Calculated properties

| formula | symmetry | system | measured | functional | remark | result |
|---|---|---|---|---|---|---|
| Cs₂Rb₂IBr₃ | Cm, No. 8 | - | - | HSE06 | - | theoretical band gap 4.78 eV |
| RhCuAl6 | Cmmm | - | - | r2SCAN | - | electron-phonon coupling constant λ 0.456; electrons' mean free path at 300 K 11.07 nm |
| Ca₄Mg₂Te₅S | C2/m, No. 12 | - | - | HSE06 | - | theoretical band gap 2.56 eV |
| Pt₆InGe | P4/mmm, No. 123 | - | - | HSE06 | without LO-TO splitting | highest zone-center phonon 192 cm-1 |
| PbGe₂Si₂ | Imm2, No. 44 | - | - | r2SCAN | - | volume 24.7 Å³/atom |
| delafossite AgInO₂ | - | biaxial ε∥ = -0.8%, (112̄0) plane | unstrained AgInO2 (3-layer polytype, R-3m): smallest direct gap 3.0 eV (powder, diffuse reflectance) | WC | - | theoretical smallest direct gap 1.059 eV |
| RbCdLaF₆ | P312, No. 149 | - | - | r2SCAN+D3(BJ)-ATM | doubtful | hole mass (harmonic mean over directions) 6.550 m_e |
| Ga₃AlP₂Sb₂ | Cmm2, No. 35 | - | - | r2SCAN | - | hole mass (harmonic mean over directions) 0.168 m_e |
| SiP | R3m, No. 160 | ε_[11̄00] = +1%, uniaxial | unstrained SiP (Cmc21): volume 20.64 Å³/atom (293 K, diffraction) | rev-vdW-DF2 | - | volume 20.6 Å³/atom |
| YHBrI | P63mc | -2% uniaxial strain along [0001] | - | HSE06+D3 | - | lattice constant a 3.902 Å; lattice constant c 14.79 Å; density 5.054 g/cm³; mean distance to the nearest neighbour 2.624 Å; shortest distance from Y to its first shell of neighbours 2.253 Å; longest distance from Y to its first shell of neighbours 2.253 Å |
| Mn3Co4Ge | I4/mmm | - | - | HSE06 | doubtful | formation energy -0.15 eV/atom |
| Cu₂HgSnS₂Te₂ | Fmm2, No. 42 | - | - | PBEsol | - | density of states within about 0.4 eV of the Fermi level 0.193 states/eV per atom; highest zone-centre vibration of the computed cell 282.9 cm⁻¹ |